formula  space group  observed  functional  enthalpy of formation [eV per atom]
SbIO2F4  No. 2  -  r²SCAN+D4  -1.69
La3AgSiSe7  P63  -  r²SCAN+rVV10  -1.68
PtI2  No. 62  PtI2 (phase not stated): formation enthalpy -16.7 kJ/mol (298 K)  r²SCAN+D4  -0.13
Lu2CI2  No. 166  -  r²SCAN+D4  -1.17
LuCo4In  No. 216  -  r2SCAN  -0.15
YF3  No. 63  YF3 (Pnma): formation enthalpy -1718 kJ/mol (at 298 K)  r2SCAN  -4.46
CaZnSi2  No. 63  -  r²SCAN+rVV10  -0.36
CdSn4Te5  R-3m  -  r²SCAN+rVV10  -0.30
B2 RbH  -  RbH (fcc): formation enthalpy -52.3 kJ/mol  HSE06  -0.12
TlIn2GaSe4  No. 23  -  r²SCAN+rVV10  -0.62
AgCdAl8  R3m  -  PBEsol  0.00
α-BeCl2  No. 72  formation enthalpy -490.8 kJ/mol, or -1.696 eV/atom (orthorhombic, 298 K)  r²SCAN+D3  -1.66
Sc3HfC2  No. 166  -  r2SCAN  -0.61
Li5NCl2  No. 166  -  r²SCAN+D4  -1.30
Zr2CBi2  No. 166  -  r²SCAN+rVV10  -0.61
SrIrN  No. 123  -  r²SCAN+D3  -0.74